Crystal & Symmetry & Case & expt. & Theory & Remark & Result \\
\hline
pyrite-type ZnSe$_2$ & Pa$\bar{3}$ & - & - & r2SCAN & - & lattice thermal conductivity at 300 K, averaged over x, y and z 1.553 W m⁻¹ K⁻¹; Tr(κ$_L$)/3 at 300 K with zero isotopic mass variance 1.559 W m⁻¹ K⁻¹ \\
tetragonal magnesium zinc oxide (MgZnO$_2$) & P4/nmm & (4,4) superlattice & - & PBEsol & - & lattice thermal conductivity at 300 K, averaged over x, y and z 9.816 W m⁻¹ K⁻¹; lattice contribution to the thermal conductivity normal to the c axis at 300 K 10.30 W m⁻¹ K⁻¹; lattice thermal conductivity in the c direction at 300 K 8.844 W m⁻¹ K⁻¹; Tr(κ$_L$)/3 at 300 K with zero isotopic mass variance 10.00 W m⁻¹ K⁻¹ \\
tetragonal lithium strontium gold oxide (LiSr$_2$AuO$_4$) & P4/mmm & - & - & r2SCAN & - & lattice thermal conductivity at 300 K, averaged over x, y and z 5.881 W m⁻¹ K⁻¹; lattice contribution to the thermal conductivity normal to the c axis at 300 K 5.710 W m⁻¹ K⁻¹; lattice thermal conductivity in the c direction at 300 K 6.224 W m⁻¹ K⁻¹; Tr(κ$_L$)/3 at 300 K with zero isotopic mass variance 5.932 W m⁻¹ K⁻¹ \\
orthorhombic AgAsSe & Pnma & - & - & r2SCAN & doubtful & lattice thermal conductivity at 300 K, averaged over x, y and z 0.783 W m⁻¹ K⁻¹; Tr(κ$_L$)/3 at 300 K with zero isotopic mass variance 0.784 W m⁻¹ K⁻¹ \\
orthorhombic Ga$_3$PAs$_2$ & Pmm2 & - & - & PET-OMat-S+D3(BJ) (machine-learned potential) & - & lattice thermal conductivity at 300 K, averaged over x, y and z 25.17 W m⁻¹ K⁻¹; Tr(κ$_L$)/3 at 300 K with zero isotopic mass variance 25.58 W m⁻¹ K⁻¹ \\
KLiSe & P4/nmm & at 3 GPa & - & PET-OMat-S+D3(BJ) (machine-learned potential) & - & lattice thermal conductivity at 300 K, averaged over x, y and z 6.894 W m⁻¹ K⁻¹; lattice contribution to the thermal conductivity normal to the c axis at 300 K 8.281 W m⁻¹ K⁻¹; lattice thermal conductivity in the c direction at 300 K 4.119 W m⁻¹ K⁻¹; Tr(κ$_L$)/3 at 300 K with zero isotopic mass variance 7.502 W m⁻¹ K⁻¹ \\
orthorhombic GeO$_2$ & Pna2$_1$ & - & GeO2 (P42/mnm): thermal conductivity = 52.9 W/(m K) (film, 1100 nm, along c, 300 K, time-domain thermoreflectance) & PBEsol & doubtful & lattice thermal conductivity at 300 K, averaged over x, y and z 6.015 W m⁻¹ K⁻¹; Tr(κ$_L$)/3 at 300 K with zero isotopic mass variance 6.061 W m⁻¹ K⁻¹ \\
cubic barium titanium tin oxide (Ba$_2$TiSnO$_6$) & Fm$\bar{3}$m & - & - & PET-OMat-S (machine-learned potential) & - & lattice thermal conductivity at 300 K, averaged over x, y and z 5.268 W m⁻¹ K⁻¹; Tr(κ$_L$)/3 at 300 K with zero isotopic mass variance 5.300 W m⁻¹ K⁻¹ \\
CdSrO2 & R-3m & - & - & PBEsol & doubtful & lattice thermal conductivity at 300 K, averaged over x, y and z 5.078 W m⁻¹ K⁻¹; lattice contribution to the thermal conductivity normal to the c axis at 300 K 5.428 W m⁻¹ K⁻¹; lattice thermal conductivity in the c direction at 300 K 4.377 W m⁻¹ K⁻¹; Tr(κ$_L$)/3 at 300 K with zero isotopic mass variance 5.119 W m⁻¹ K⁻¹ \\
orthorhombic Ga$_2$PN & Pmc2$_1$ & - & - & r2SCAN & - & lattice thermal conductivity at 300 K, averaged over x, y and z 59.37 W m⁻¹ K⁻¹; Tr(κ$_L$)/3 at 300 K with zero isotopic mass variance 61.39 W m⁻¹ K⁻¹ \\
tetragonal hafnium sulfide (HfS$_2$) & I4/m & - & - & PET-OMat-S (machine-learned potential) & - & lattice thermal conductivity at 300 K, averaged over x, y and z 2.902 W m⁻¹ K⁻¹; lattice contribution to the thermal conductivity normal to the c axis at 300 K 1.740 W m⁻¹ K⁻¹; lattice thermal conductivity in the c direction at 300 K 5.227 W m⁻¹ K⁻¹; Tr(κ$_L$)/3 at 300 K with zero isotopic mass variance 2.910 W m⁻¹ K⁻¹ \\
trigonal indium aluminum nitride (InAl$_2$N$_3$) & P$\bar{3}$m1 & under uniaxial strain of +2% in the [1$\bar{1}$00] direction & - & PET-OMat-S (machine-learned potential) & - & lattice thermal conductivity at 300 K, averaged over x, y and z 7.846 W m⁻¹ K⁻¹; lattice contribution to the thermal conductivity normal to the c axis at 300 K 8.379 W m⁻¹ K⁻¹; lattice thermal conductivity in the c direction at 300 K 6.781 W m⁻¹ K⁻¹; Tr(κ$_L$)/3 at 300 K with zero isotopic mass variance 7.850 W m⁻¹ K⁻¹ \\
HgTe & F-43m & +3% uniaxial strain along [111] & unstrained HgTe (F-43m): thermal conductivity = 0.02 W/(cm K), or 2 W/(m K) & PBEsol & doubtful: two programs disagree under PBEsol & lattice thermal conductivity at 300 K, averaged over x, y and z 2.092 W m⁻¹ K⁻¹; Tr(κ$_L$)/3 at 300 K with zero isotopic mass variance 2.101 W m⁻¹ K⁻¹ \\
tetragonal Bi$_2$O$_2$Se & I4/mmm & - & thermal conductivity = 1 W/(m K) (polycrystal, 295 K, measured total), thermal conductivity = 1.74 W/(m K) (single crystal, in the basal plane, 300 K, frequency-domain thermoreflectance), thermal conductivity = 0.92 W/(m K) (single crystal, along c, 300 K, frequency-domain thermoreflectance) & PBEsol & - & lattice thermal conductivity at 300 K, averaged over x, y and z 2.644 W m⁻¹ K⁻¹; lattice contribution to the thermal conductivity normal to the c axis at 300 K 3.189 W m⁻¹ K⁻¹; lattice thermal conductivity in the c direction at 300 K 1.553 W m⁻¹ K⁻¹; Tr(κ$_L$)/3 at 300 K with zero isotopic mass variance 2.661 W m⁻¹ K⁻¹ \\
tetragonal GaAl$_2$P$_2$Sb & I$\bar{4}$m2 & at p = 3 GPa & - & PET-OMat-S (machine-learned potential) & - & lattice thermal conductivity at 300 K, averaged over x, y and z 21.61 W m⁻¹ K⁻¹; lattice contribution to the thermal conductivity normal to the c axis at 300 K 25.50 W m⁻¹ K⁻¹; Tr(κ$_L$)/3 at 300 K with zero isotopic mass variance 22.08 W m⁻¹ K⁻¹ \\
tetragonal magnesium zinc oxide (MgZn$_3$O$_4$) & P$\bar{4}$m2 & - & - & PET-OMAD-S (machine-learned potential) & - & lattice thermal conductivity at 300 K, averaged over x, y and z 29.17 W m⁻¹ K⁻¹; lattice contribution to the thermal conductivity normal to the c axis at 300 K 32.08 W m⁻¹ K⁻¹; lattice thermal conductivity in the c direction at 300 K 23.36 W m⁻¹ K⁻¹; Tr(κ$_L$)/3 at 300 K with zero isotopic mass variance 31.23 W m⁻¹ K⁻¹ \\